Compound & Symmetry & System & Theory & Remark & Result & measured \\
\hline
CaGaGeH & P3m1 & (11-20) surface, 4.2 Å film & HSE06@PBE & - & ionisation energy 4.19 eV & - \\
ordered W$_{0.5}$Mo$_{0.5}$Se$_2$ & Pmma, no. 51 & - & GFN1-xTB (tight binding) & doubtful: it relaxed to a cell whose proportions differ from the given one's by over 8% & atomic volume 19.3 Å^3/atom & - \\
NbW$_3$S$_8$ & Pmm2, no. 25 & arsenic-for-sulfur substitution (site 3 of 4), 1 in 16 & LDA & doubtful: it includes the strain energy of another functional's geometry & substitution energy E$_{sub}$ 2.45 eV & - \\
SnGe$_2$Te$_3$(010) & Cm, no. 8 & 4.3 Å film & LDA & - & ionisation energy 4.86 eV & - \\
CdZnTe2 & I-42d & (110) surface, 4.5 Å film & HSE06@PBE & - & calculated energy band gap 2.90 eV & - \\
rock-salt KCl & Fm$\bar{3}$m, no. 225 & - & HSE06@PBE & - & calculated maximum gap around the Fermi energy 6.590 eV; calculated occupied-unoccupied gap 6.590 eV & band gap = 8.5 eV (NaCl structure, approximate value) \\
MgCuAl$_2$ & Cmcm, no. 63 & - & PBE+D3 & - & near-Fermi-level density of states (DOS, window half-width ≈ 0.4 eV) 0.259 states/eV per atom & - \\
Sc$_2$Ge$_2$Te$_5$ & P$\bar{3}$m1, no. 164 & neutral hydrogen in an interstitial position, 36-atom cell & LDA (VWN) & - & total magnetic moment per cell 1 μB; maximum local spin moment 0.330 μB & - \\
Ge4Si & C2/m & (100) surface, 11.4 Å film, hydrogen-capped & HSE06@PBE & - & electron affinity χ 3.27 eV & - \\
CoAgAl & P3m1, no. 156 & - & PBE & - & near-Fermi-level density of states (DOS, window half-width ≈ 0.2 eV) 0.747 states/eV per atom; Fermi-surface average of v$_F$ 3.134 10⁵ m/s; spin polarization P close to the Fermi level -47.46 %; modulus of rigidity (Hill average) 37.99 GPa; VRH-averaged elastic modulus E 102.6 GPa; elastic tensor component C$_{11}$ 180.2 GPa & - \\
MoFe2B4 & Immm & W substituting for Mo, 1 in 5 & MACE-MPA-0 (machine-learned potential) & - & substitution energy E$_{sub}$ 0.39 eV & - \\
tetradymite-type Sb$_2$SeTe$_2$ & - & freestanding sheet, 3 layers & CHGNet 0.3.0+D3(BJ) (machine-learned potential) & - & cleaving energy 0.39 J m⁻² & - \\
ordered Al$_{0.6}$Ga$_{0.4}$P$_{0.6}$As$_{0.4}$ & Cm, no. 8 & neutral aluminum antisite on the gallium site (next to 3 As and 1 P), 30-atom cell & HSE06@PBE & - & calculated occupied-unoccupied gap 1.961 eV & - \\
ordered Sn$_{0.5}$Ge$_{0.25}$Si$_{0.25}$O$_2$ & Cmm2, no. 35 & - & HSE06@PBE & - & calculated maximum gap around the Fermi energy 3.345 eV; calculated occupied-unoccupied gap 3.345 eV & - \\
ordered WGe$_{0.5}$Si$_{0.5}$O$_4$ & Pmmm, no. 47 & neutral germanium antisite on the tungsten site (site 1 of 2), 36-atom cell & PBE & - & near-Fermi-level density of states (DOS, window half-width ≈ 0.4 eV) 0.233 states/eV per atom & - \\
AgCdSb(110) & F$\bar{4}$3m, no. 216 & 9.3 Å film & PBEsol & - & work function 4.40 eV & - \\
RbSn2AsBr2 & P-6m2 & S substituting for Br, 1 in 8 & SCAN & doubtful: it includes the strain energy of another functional's geometry & substitution energy E$_{sub}$ 0.90 eV & - \\
W3Mo2 & I4/mmm & - & PET-OMat-S (machine-learned potential) & - & E$_{form}$ 0.00 eV atom⁻¹ & - \\
Na4SeSO8 & F222 & - & PBEsol & - & average high-frequency dielectric constant 2.394; isotropically averaged refractive index n(λ → ∞) 1.547 & - \\
double perovskite Ba$_2$CaMoO$_6$ & - & - & r2SCAN & - & atomic volume 14.8 Å^3/atom & volume = 14.71 Å³/atom (diffraction) \\
zinc-blende CdSe(110) & F$\bar{4}$3m, no. 216 & 4.3 Å film & PBE+D4 & - & calculated energy band gap 1.96 eV & bulk CdSe (zincblende, F-43m): band gap = 1.7 eV (300 K) \\
ordered Sr$_{0.25}$Ca$_{0.75}$Se & Pm$\bar{3}$m, no. 221 & - & PBEsol & - & atomic volume 26.6 Å^3/atom & - \\
ordered Ge$_2$PBr$_{0.5}$Cl$_{0.5}$ & - & carbon-for-phosphorus substitution (site 1 of 2) in a sheet, 12.5% C & r2SCAN & doubtful: the moment doesn't fit the electron count, so bands are partly filled on this k-mesh & total magnetic moment per cell 0.556 μB; maximum local spin moment 0.054 μB & - \\
cubic GaSb & - & neutral antimony antisite on the gallium site, 32-atom cell, Sb-rich & PBEsol & doubtful & energy of formation 1.35 eV & - \\